Q: What does r2SCAN meta-GGA give for MnPtO3 in R-3?
A: The maximum spin magnetic moment on a single atom is 4.182 μB.

Q: What does DFT (PBEsol) give for Zn3V in #225 (remark: doubtful: differences from other cells or methods may come from unequal k-meshes, smearings or other settings)?
A: The maximum spin magnetic moment on a single atom is 2.002 μB.

Task: estimate the HISS result for Ruddlesden-Popper Sr3Fe2O6 in I4/mmm (remark: not the ground state).
Answer: maximum spin magnetic moment on a single atom 4.069 μB

Q: What does rVV10 give for ReTiSeTe3 in #156 (remark: doubtful)?
A: The maximum spin magnetic moment on a single atom is 0.171 μB.

Q: What does PBEsol+SOC give for m-MnLiO2 (remark: not the ground state)?
A: The maximum spin magnetic moment on a single atom is 3.561 μB and the maximum magnitude of the site-projected orbital moment is 0.003 μB.
Experimentally, MnLiO2 (Pmmn) has an ordered moment of 3.69 μB (for Mn, at 11 K, by neutron diffraction, on a powder).

Q: What does optPBE-vdW give for GaCrS3 in #36?
A: The maximum spin magnetic moment on a single atom is 2.893 μB.

Task: estimate the vdW-DF-cx+U result for Zr2FeLiO6 in #146.
Answer: maximum spin magnetic moment on a single atom 4.287 μB

Q: What does r2SCAN meta-GGA give for LaMnSbO6 in P312 (-2% biaxial strain in the (10-10) plane)?
A: The maximum spin magnetic moment on a single atom is 2.628 μB, the E_strain is 7.823 meV/atom and the direction-averaged in-plane stress σip (positive for tension) is -4.789 GPa.

Task: estimate the HSE03 result for AuCuBaF6 in #5.
Answer: maximum spin magnetic moment on a single atom 0.782 μB

Q: What does SCAN0 give for BaSrLaRuO6 in R3 (+1.5% uniaxial strain along [11-20]) (remark: not the ground state)?
A: The maximum spin magnetic moment on a single atom is 2.245 μB.

Task: estimate the HSE06 hybrid DFT result for CdNiSnSe4 in I-4 (remark: not the ground state).
Answer: maximum spin magnetic moment on a single atom 1.317 μB

Q: What does DFT-LDA give for FeF4 in #65 (+1.5% [100] uniaxial strain, lateral dimensions fixed) (remark: not the ground state)?
A: The maximum spin magnetic moment on a single atom is 3.086 μB.

Task: estimate the MVS result for PtNi3O6 in R3 (+3% biaxial strain in the (0001) plane).
Answer: maximum spin magnetic moment on a single atom 1.626 μB

Task: estimate the HSE06 hybrid DFT result for rhombohedral V2O3 (-3% (10-10) biaxial strain, out-of-plane dimension fixed).
Answer: maximum spin magnetic moment on a single atom 1.632 μB
Measurements on unstrained V2O3 (R-3c) find an ordered moment of 1.2 μB (for V).

Q: What does DFT-LDA give for CrSiTe3 in R-3 (+2.4% uniaxial strain along [1-100])?
A: The maximum spin magnetic moment on a single atom is 3.003 μB.
Measurements on unstrained CrSiTe3 (rhombohedral van der Waals layered, R-3) find an ordered moment of 2.8 μB (single crystal, for Cr, 2 K, isothermal magnetization).

Q: What does WC give for AuRuF6 in #148 (remark: not the ground state)?
A: The maximum spin magnetic moment on a single atom is 1.896 μB.

Q: What does rVV10 give for CoC2N2S2 in #12 (at a pressure of 2 GPa)?
A: The maximum spin magnetic moment on a single atom is 0.774 μB.
In experiments on CoC2N2S2 (C2/m) at ambient pressure, the ordered moment is 3.018 μB (for Co, 1.5 K, powder neutron diffraction).

Q: What does HISS give for AgTiF6 in #2 (ε_biax = +1.5% in the (001) plane)?
A: The maximum spin magnetic moment on a single atom is 0.768 μB, the E_strain is 0.342 meV/atom and the direction-averaged in-plane stress σip (positive for tension) is 0.162 GPa.

Task: estimate the mBJ result for RuLaCa2O6 in #2 (at the lattice parameters of Ba2LaRuO6).
Answer: maximum spin magnetic moment on a single atom 2.190 μB

Task: estimate the HISS result for V3Mg2O8 in #186.
Answer: maximum spin magnetic moment on a single atom 0.850 μB

Q: What does r2SCAN meta-GGA give for ZnVCaF6 in #149 (ε_biax = +2.4% in the (0001) plane)?
A: The maximum spin magnetic moment on a single atom is 2.435 μB, the E_strain is 4.416 meV/atom and the direction-averaged in-plane stress σip (positive for tension) is 2.266 GPa.

Q: What does HSE06 hybrid DFT give for NiCN2 in #187?
A: The maximum spin magnetic moment on a single atom is 1.583 μB.

Task: estimate the HSE06 hybrid DFT result for Ni2Cl5F3 in #8 (at the lattice parameters of Pd2Cl5F3).
Answer: maximum spin magnetic moment on a single atom 1.655 μB

Q: What does LAK give for FeBiO3 in #6 (remark: not the ground state)?
A: The maximum spin magnetic moment on a single atom is 4.101 μB.
Experimentally, FeBiO3 (rhombohedrally distorted perovskite, R3c) has an ordered moment of 4.11 μB (single crystal, for Fe).

Q: What does LDA+U give for WFeF6 in #225?
A: The maximum spin magnetic moment on a single atom is 3.905 μB.

Task: estimate the HSE06 hybrid DFT result for Mn3HgSTe3 in #38 (remark: not the ground state).
Answer: maximum spin magnetic moment on a single atom 4.661 μB

Q: What does r2SCAN+rVV10+SOC give for MnCa2I6 in #162?
A: The maximum spin magnetic moment on a single atom is 4.490 μB and the maximum magnitude of the site-projected orbital moment is 0.014 μB.

Task: estimate the HSE06 hybrid DFT result for FeAuF6 in R-3 (on the lattice of RuAuF6) (remark: doubtful).
Answer: maximum spin magnetic moment on a single atom 4.221 μB

Task: estimate the DFT (PBEsol) result for NiZn5O6 in #12.
Answer: maximum spin magnetic moment on a single atom 1.530 μB

Q: What does WC give for Zn2BeMnO4 in #121?
A: The maximum spin magnetic moment on a single atom is 3.874 μB.

Task: estimate the MS0 result for Nb2FeSr3O9 in #164.
Answer: maximum spin magnetic moment on a single atom 0.000 μB

Q: What does r2SCAN meta-GGA give for NiMnF6 in #148?
A: The maximum spin magnetic moment on a single atom is 2.651 μB.